tetragonal CsAuBr3 perovskite in I4/mmm, at 300 K by r²SCAN+rVV10 → lattice thermal conductivity 0.37 W/(m K), isotopically pure κph 0.37 W/(m K), lattice thermal conductivity at a grain size of 100 nm 0.34 W/(m K), phonon thermal diffusivity Dph 0.30 mm²/s, constant-volume heat capacity 1.22 MJ/(m³ K), anharmonic phonon linewidth as a percentage of phonon frequency (weighted by heat capacity) 7.4
CuGaS2 in Pmn21, at 300 K by r2SCAN → a-axis lattice thermal conductivity 5.9 W/(m K), b-axis lattice thermal conductivity 5.5 W/(m K), c-axis lattice thermal conductivity 5.0 W/(m K) [experimental value: CuGaS2 (I-42d): thermal conductivity = 9.3 W/(m K) (295 K)]
NiMn₄O₈ in No. 12, at a temperature of 600 K by r²SCAN+U → a-axis lattice thermal conductivity 3.0 W/(m K), b-axis lattice thermal conductivity 12 W/(m K), c-axis lattice thermal conductivity 4.2 W/(m K)
SrZr(BO₃)₂ in No. 148, at a temperature of 300 K by r2SCAN → a-axis lattice thermal conductivity 5.2 W/(m K), b-axis lattice thermal conductivity 5.2 W/(m K), c-axis lattice thermal conductivity 3.5 W/(m K)
VB₄O₇ in No. 63, at a temperature of 600 K by r²SCAN+U → lattice thermal conductivity 13 W/(m K), isotopically pure κph 13 W/(m K), lattice thermal conductivity at a grain size of 100 nm 9.1 W/(m K), phonon thermal diffusivity Dph 3.0 mm²/s, constant-volume heat capacity 4.28 MJ/(m³ K), anharmonic phonon linewidth as a percentage of phonon frequency (weighted by heat capacity) 1.7
RbLaSe₂ in No. 166, at a temperature of 300 K by r²SCAN+rVV10 → a-axis lattice thermal conductivity 3.7 W/(m K), b-axis lattice thermal conductivity 3.7 W/(m K), c-axis lattice thermal conductivity 1.9 W/(m K)
Al₄CON₂ in No. 121, at a temperature of 600 K by r2SCAN → a-axis lattice thermal conductivity 37 W/(m K), b-axis lattice thermal conductivity 37 W/(m K), c-axis lattice thermal conductivity 37 W/(m K)
MgTe in No. 166, at a temperature of 300 K by r²SCAN+rVV10 → a-axis lattice thermal conductivity 9.2 W/(m K), b-axis lattice thermal conductivity 9.2 W/(m K), c-axis lattice thermal conductivity 1.4 W/(m K)
TiP2S8 in P-4n2, at 600 K by r²SCAN+rVV10 → lattice thermal conductivity 0.83 W/(m K), isotopically pure κph 0.85 W/(m K), lattice thermal conductivity at a grain size of 100 nm 0.75 W/(m K), phonon thermal diffusivity Dph 0.50 mm²/s, constant-volume heat capacity 1.64 MJ/(m³ K), anharmonic phonon linewidth as a percentage of phonon frequency (weighted by heat capacity) 4.9
CoMnO₄ in No. 26, at a temperature of 300 K by r²SCAN+U+rVV10 → lattice thermal conductivity 120 W/(m K), isotopically pure κph 120 W/(m K), lattice thermal conductivity at a grain size of 100 nm 56 W/(m K), phonon thermal diffusivity Dph 42 mm²/s, constant-volume heat capacity 2.78 MJ/(m³ K), anharmonic phonon linewidth as a percentage of phonon frequency (weighted by heat capacity) 0.32
TlAgUSe3 in Cmcm, at 300 K by r²SCAN+rVV10 → lattice thermal conductivity 0.65 W/(m K), isotopically pure κph 0.66 W/(m K), lattice thermal conductivity at a grain size of 100 nm 0.59 W/(m K), phonon thermal diffusivity Dph 0.43 mm²/s, constant-volume heat capacity 1.51 MJ/(m³ K), anharmonic phonon linewidth as a percentage of phonon frequency (weighted by heat capacity) 4.9
YCrS₃ in No. 62, at a temperature of 300 K by r2SCAN → a-axis lattice thermal conductivity 3.8 W/(m K), b-axis lattice thermal conductivity 2.7 W/(m K), c-axis lattice thermal conductivity 2.4 W/(m K)
SrLaCrO₄ in No. 107, at a temperature of 300 K by r²SCAN+U → a-axis lattice thermal conductivity 6.0 W/(m K), b-axis lattice thermal conductivity 6.0 W/(m K), c-axis lattice thermal conductivity 5.9 W/(m K)
BaAl2TeO6 in C2/c, at 600 K by r2SCAN → a-axis lattice thermal conductivity 2.1 W/(m K), b-axis lattice thermal conductivity 1.7 W/(m K), c-axis lattice thermal conductivity 2.4 W/(m K)
CuMn(PO4)2 in P21/m, at 600 K by r²SCAN+U → a-axis lattice thermal conductivity 0.93 W/(m K), b-axis lattice thermal conductivity 2.4 W/(m K), c-axis lattice thermal conductivity 2.0 W/(m K)
Cr(SO₄)F in No. 15, at a temperature of 600 K by r²SCAN+U → a-axis lattice thermal conductivity 4.1 W/(m K), b-axis lattice thermal conductivity 1.5 W/(m K), c-axis lattice thermal conductivity 3.7 W/(m K)
Rb₂PtSe₂ in No. 71, at a temperature of 600 K by r²SCAN+rVV10 → a-axis lattice thermal conductivity 2.4 W/(m K), b-axis lattice thermal conductivity 0.71 W/(m K), c-axis lattice thermal conductivity 0.79 W/(m K)
In₂S₃ in No. 36, at a temperature of 600 K by r²SCAN+rVV10 → c-axis lattice thermal conductivity 2.0 W/(m K)
namansilite (NaMnSi₂O₆), at a temperature of 600 K by r²SCAN+U → lattice thermal conductivity 4.1 W/(m K), isotopically pure κph 4.1 W/(m K), lattice thermal conductivity at a grain size of 100 nm 3.5 W/(m K), phonon thermal diffusivity Dph 1.2 mm²/s, constant-volume heat capacity 3.42 MJ/(m³ K), anharmonic phonon linewidth as a percentage of phonon frequency (weighted by heat capacity) 3.4
BaRhRuO6 in P312, at 300 K by r2SCAN → lattice thermal conductivity 5.5 W/(m K), isotopically pure κph 5.6 W/(m K), lattice thermal conductivity at a grain size of 100 nm 4.5 W/(m K), phonon thermal diffusivity Dph 2.6 mm²/s, constant-volume heat capacity 2.15 MJ/(m³ K), anharmonic phonon linewidth as a percentage of phonon frequency (weighted by heat capacity) 1.5
ordered CdTe₀.₈S₀.₂ in No. 160, at a temperature of 300 K by r²SCAN+rVV10 → lattice thermal conductivity 3.1 W/(m K), isotopically pure κph 3.1 W/(m K), lattice thermal conductivity at a grain size of 100 nm 1.7 W/(m K), phonon thermal diffusivity Dph 2.5 mm²/s, constant-volume heat capacity 1.23 MJ/(m³ K), anharmonic phonon linewidth as a percentage of phonon frequency (weighted by heat capacity) 3.1
L12 Cu3Al in Pm-3m, at 600 K by r2SCAN (remark: metallic, and in good metals electrons carry most of the heat; by r2SCAN, their part is 180 W/(m K) at 300 K; the lattice part leaves out scattering by electrons, so may be too high) → lattice thermal conductivity 3.8 W/(m K), isotopically pure κph 3.8 W/(m K), lattice thermal conductivity at a grain size of 100 nm 3.4 W/(m K), phonon thermal diffusivity Dph 1.1 mm²/s, constant-volume heat capacity 3.37 MJ/(m³ K), anharmonic phonon linewidth as a percentage of phonon frequency (weighted by heat capacity) 5.4
CaAl₂Sb₂O₇ in No. 155, at a temperature of 600 K by r2SCAN → lattice thermal conductivity 2.6 W/(m K), isotopically pure κph 2.6 W/(m K), lattice thermal conductivity at a grain size of 100 nm 2.1 W/(m K), phonon thermal diffusivity Dph 1.0 mm²/s, constant-volume heat capacity 2.49 MJ/(m³ K), anharmonic phonon linewidth as a percentage of phonon frequency (weighted by heat capacity) 3.8
Au₂O₃ in No. 43, at a temperature of 300 K by r2SCAN → lattice thermal conductivity 36 W/(m K), isotopically pure κph 36 W/(m K), lattice thermal conductivity at a grain size of 100 nm 14 W/(m K), phonon thermal diffusivity Dph 15 mm²/s, constant-volume heat capacity 2.39 MJ/(m³ K), anharmonic phonon linewidth as a percentage of phonon frequency (weighted by heat capacity) 0.63
YbBi2O4I in P4/mmm, at 600 K by r2SCAN → lattice thermal conductivity 2.8 W/(m K), isotopically pure κph 2.8 W/(m K), lattice thermal conductivity at a grain size of 100 nm 2.4 W/(m K), phonon thermal diffusivity Dph 1.3 mm²/s, constant-volume heat capacity 2.18 MJ/(m³ K), anharmonic phonon linewidth as a percentage of phonon frequency (weighted by heat capacity) 6.6
Ca2AlTaO6 in P21/c, at 300 K by r2SCAN → a-axis lattice thermal conductivity 6.6 W/(m K), b-axis lattice thermal conductivity 6.2 W/(m K), c-axis lattice thermal conductivity 6.4 W/(m K)
monoclinic perovskite BiScO₃, at a temperature of 600 K by r2SCAN → lattice thermal conductivity 1.5 W/(m K), isotopically pure κph 1.5 W/(m K), lattice thermal conductivity at a grain size of 100 nm 1.4 W/(m K), phonon thermal diffusivity Dph 0.54 mm²/s, constant-volume heat capacity 2.84 MJ/(m³ K), anharmonic phonon linewidth as a percentage of phonon frequency (weighted by heat capacity) 6.9
spinel MgAl₂S₄, at a temperature of 300 K by r2SCAN → lattice thermal conductivity 11 W/(m K), isotopically pure κph 11 W/(m K), lattice thermal conductivity at a grain size of 100 nm 6.2 W/(m K), phonon thermal diffusivity Dph 5.6 mm²/s, constant-volume heat capacity 1.89 MJ/(m³ K), anharmonic phonon linewidth as a percentage of phonon frequency (weighted by heat capacity) 1.4
Sr2LaCu2GaO7 in Ima2, at 600 K by r2SCAN → lattice thermal conductivity 1.8 W/(m K), isotopically pure κph 1.8 W/(m K), lattice thermal conductivity at a grain size of 100 nm 1.6 W/(m K), phonon thermal diffusivity Dph 0.61 mm²/s, constant-volume heat capacity 2.92 MJ/(m³ K), anharmonic phonon linewidth as a percentage of phonon frequency (weighted by heat capacity) 6.3
HgCd3Te4 in I-42m, at 300 K by r²SCAN+rVV10 → a-axis lattice thermal conductivity 1.2 W/(m K), b-axis lattice thermal conductivity 1.2 W/(m K), c-axis lattice thermal conductivity 1.2 W/(m K)
Nd₂MgTiO₆ in No. 14, at a temperature of 600 K by r2SCAN → a-axis lattice thermal conductivity 3.1 W/(m K), b-axis lattice thermal conductivity 2.6 W/(m K), c-axis lattice thermal conductivity 3.2 W/(m K)
BaCaZnP₂ in No. 36, at a temperature of 300 K by r²SCAN+rVV10 → a-axis lattice thermal conductivity 3.9 W/(m K), b-axis lattice thermal conductivity 2.2 W/(m K), c-axis lattice thermal conductivity 2.6 W/(m K)